Computed values

CuSbPBr (space group P3m1) | DFT (LDA) (remark: doubtful: the gap is so narrow that the bands may be crossed or inverted) | calculated band gap: 0.04 eV
NiPdRuSi6 (space group P3m1) | MACE-MPA-0 (machine-learned potential) | volume: 15.0 Å³ per atom
delta-H3AlO3, +1% biaxial strain in the (001) plane | DFT (LDA) (remark: doubtful) | hole mass (harmonic mean over directions): 4.867 m_e
CsBr (cesium bromide) (space group Fm-3m), on the lattice of CsCl | PBE+D3(BJ) (remark: doubtful) | hole mass (harmonic mean over directions): 1.443 m_e
AlTi2La3O9 (space group P4/mmm), +2% biaxial strain in the (100) plane | DFT-PBEsol | density of states within about 0.4 eV of the Fermi level: 0.332 states/eV per atom | energy relative to the unstrained cell: 11.01 meV/atom | mean in-plane stress, positive in tension: 7.266 GPa
CuTi (space group P6_3/mmc) | DFT-PBEsol | elastic constant C33: 194.8 GPa | elastic constant C44: 38.79 GPa | largest spin moment on one atom: 0.557 μB
α-germanium nitride, +2.4% uniaxial strain along [0001] | DFT-PBEsol (remark: doubtful) | hole mass (harmonic mean over directions): 1.464 m_e
Sn2Cd2S3Te (space group Pmmm) | DFT (LDA) | density of states within about 0.2 eV of the Fermi level: 0.174 states/eV per atom
Al5Cu3Pt2 (space group P4/mmm), +1.5% biaxial strain in the (001) plane, other dimensions held | DFT-PBE (remark: doubtful) | density of states within about 0.2 eV of the Fermi level: 0.325 states/eV per atom
fcc copper | DFT (r2SCAN) | density of states at the Fermi level: 0.288 states/eV per atom | mean Fermi velocity: 11.42 10⁵ m/s | shear modulus (Hill average): 57.46 GPa | Young's modulus (Hill average): 154.2 GPa | elastic constant C11: 200.8 GPa | elastic constant C12: 143.6 GPa [experimental value: shear modulus 46 GPa (298 K, annealed), Young's modulus 125 GPa (annealed), C11 167 GPa (fcc, 300 K, electromagnetic acoustic resonance), C12 121.4 GPa (cubic, single crystal, 298 K)]
Au3PdCu4Sn4 (space group Amm2), -1.5% uniaxial strain along [100] | DFT-PBE | volume: 18.2 Å³ per atom
NbTa7C2N2 (space group Pm) | DFT (r2SCAN) | lattice constant a: 4.899 Å | lattice constant b: 3.101 Å | lattice constant c: 10.76 Å | density: 14.34 g/cm³ | mean distance to the nearest neighbour: 2.171 Å | β of the conventional cell: 90.15 °
WMo (space group Cmmm) | DFT (r2SCAN) | density: 14.67 g/cm³ | mean distance to the nearest neighbour: 2.739 Å | lattice constant a: 3.164 Å | lattice constant b: 4.477 Å | lattice constant c: 4.471 Å | shortest distance from W to another atom: 2.739 Å
Al3Ga5N8 (space group Cm), +1.5% uniaxial strain along [001] | GLLB-SC | hole mass (harmonic mean over directions): 0.611 m_e
SnPbSSe (space group Pm), -3% biaxial strain in the (001) plane | rev-vdW-DF2 | lattice constant a: 4.248 Å | lattice constant b: 4.068 Å | lattice constant c: 11.90 Å | density: 7.056 g/cm³ | mean distance to the nearest neighbour: 2.729 Å | shortest distance from Pb to its first shell of neighbours: 2.825 Å
BiSrSbO6 (space group P312) | DFT-PBE (remark: without LO-TO splitting) | highest zone-center phonon frequency: 599 cm⁻¹